monoclinic ordered Sc0.5Ga0.5N (C2/m)
functional: HSE12s
calculated lowest direct band-gap energy E_dir: 2.702 eV

PbZnSe2 (P63mc), sheet, 1 layer
functional: vdW-DF2
calculated lowest direct band-gap energy E_dir: 0.720 eV

orthorhombic KLiCu2Cl4 (I222), (001)-oriented surface, 12.0 Å thick film
functional: mBEEF
remark: doubtful: the result may owe much to the strain of another method's geometry
calculated lowest direct band-gap energy E_dir: 2.814 eV

As (P-3m1), sheet, 4 layers
functional: r2SCAN+D3(BJ)
calculated lowest direct band-gap energy E_dir: 1.316 eV
experimental value: bulk As (black arsenic, Cmce): band gap = 0.3 eV (direct, bulk)

marshite (CuI)
functional: HSE06
calculated lowest direct band-gap energy E_dir: 2.642 eV
experimental value: band gap = 3.1 eV (approximate value)

monoclinic InAlS3 (C2/m)
functional: HISS+SOC
calculated lowest direct band-gap energy E_dir: 3.125 eV
hole effective mass m_h* harmonically averaged over directions: 3.180 mₑ

monoclinic ordered HfS1.5Se0.5 (P2_1/m), nanosheet, 3-layer-thick film
functional: HISS
calculated lowest direct band-gap energy E_dir: 2.039 eV

half-Heusler ScNiBi, (110)-oriented surface, 8.7 Å thick film
functional: LDA
remark: doubtful: the gap is so narrow that the bands may be crossed or inverted
calculated lowest direct band-gap energy E_dir: 0.096 eV

orthorhombic Sc2S3 (Fddd), (001)-oriented surface, 21.8 Å thick film
functional: HSE06
calculated lowest direct band-gap energy E_dir: 2.213 eV
experimental value: bulk Sc2S3 (Fddd): band gap = 2.8 eV

tetragonal AgCuAl2Se4 (I-42m), (100)-oriented surface, 5.6 Å thick film
functional: r2SCAN+D3(BJ)
calculated lowest direct band-gap energy E_dir: 1.190 eV

trigonal Cd2ZnSe3 (P31m)
functional: HSE06
calculated lowest direct band-gap energy E_dir: 1.728 eV
experimental value: Cd2ZnSe3 (alloy, P63mc): band gap = 1.99 eV (295 K, photoluminescence)

monoclinic Cu2TiTe3 (P2_1/m)
functional: HSE12s
remark: doubtful
calculated lowest direct band-gap energy E_dir: 0.425 eV